DFT results

beta-cobalt by DFT (PBE) => DOS within ~0.2 eV of EF 1.139 states/eV per atom, average electron speed at the Fermi level 3.826 10⁵ m/s, spin polarization near EF -74.05 %, max. atomic spin moment ms 1.727 μB [expt.: Co (cubic close-packed (fcc), nanocrystalline, Fm-3m): ordered moment = 1.8 μB (film, 21.6 nm, for Co, 300 K, SQUID magnetometry)]
Hf3AlC (space group Pm-3m), on the lattice of Ti3AlC by WC => DOS within ~0.2 eV of EF 0.337 states/eV per atom
Sr₂SbVO₆ (space group P4/mmm, No. 123) by r2SCAN+rVV10 => DOS within ~0.2 eV of EF 0.235 states/eV per atom, spin polarization near EF 81.65 %, max. atomic spin moment ms 1.579 μB
niobium tin sulfide (NbSnS₄) (space group C2/m, No. 12), +1.6% biaxial strain in the (100) plane by PBE+D3(BJ) => DOS within ~0.2 eV of EF 0.400 states/eV per atom, total energy per atom referenced to zero strain 4.191 meV/atom, mean in-plane stress σ∥ (positive = tensile) 2.043 GPa
bismuth ruthenium aluminum oxide (Bi₂RuAlO₆) (space group Fm3̄m, No. 225), at 6 GPa by DFT (LDA) => DOS within ~0.2 eV of EF 0.441 states/eV per atom
GaNbCGe (space group P3m1, No. 156), at 1.5 GPa by DFT (PBEsol) => DOS within ~0.2 eV of EF 0.425 states/eV per atom
strontium ruthenium niobium oxide (Sr₂RuNbO₆) (space group I4/m, No. 87), +1.6% biaxial strain in the (001) plane by DFT (PBE) => DOS within ~0.2 eV of EF 0.337 states/eV per atom, spin polarization near EF -74.95 %, max. atomic spin moment ms 0.718 μB
α′-CoFe, -2% uniaxial strain along [110] by RPBE => DOS within ~0.2 eV of EF 0.605 states/eV per atom, average electron speed at the Fermi level 3.887 10⁵ m/s, spin polarization near EF -50.81 %, max. atomic spin moment ms 2.880 μB, total energy per atom referenced to zero strain 3.756 meV/atom, stress along the uniaxial loading direction (positive for tension) -5.985 GPa [expt.: unstrained CoFe (ordered CsCl type, Pm-3m): ordered moment = 3.05 μB (for Fe, approximate)]
Ti (space group Im-3m) by DFT (PBE) => DOS within ~0.2 eV of EF 2.309 states/eV per atom, average electron speed at the Fermi level 2.937 10⁵ m/s
Cr2SeTe (space group P-3m1) by DFT (PBE) (remark: doubtful) => DOS within ~0.2 eV of EF 0.559 states/eV per atom, spin polarization near EF 48.41 %
Ru-Pt compound RuPt (space group P4/mmm, No. 123), +1.6% biaxial strain in the (001) plane by rSCAN => DOS within ~0.2 eV of EF 1.358 states/eV per atom, average electron speed at the Fermi level 4.780 10⁵ m/s
hexagonal close-packed ruthenium, at 4 GPa by WC => DOS within ~0.2 eV of EF 0.787 states/eV per atom, average electron speed at the Fermi level 6.631 10⁵ m/s
cubic lanthanum cobaltite (space group Pm3̄m, No. 221) by r2SCAN+rVV10 => DOS within ~0.2 eV of EF 0.829 states/eV per atom, spin polarization near EF -80.88 %
lead germanide (PbGe) (space group F4̄3m, No. 216) by DFT (LDA) => DOS within ~0.2 eV of EF 0.116 states/eV per atom
Co-Ni-Cu-Zn compound Co₃NiCu₃Zn (space group P6̄m2, No. 187), at 2 GPa by DFT (r2SCAN) => DOS within ~0.2 eV of EF 0.661 states/eV per atom, spin polarization near EF -50.71 %, max. atomic spin moment ms 1.793 μB
ordered Sn₀.₅Ge₀.₅Te (space group Pmn2₁, No. 31), -2.25% biaxial strain in the (010) plane, other dimensions held by DFT (r2SCAN) (remark: doubtful) => DOS within ~0.2 eV of EF 0.041 states/eV per atom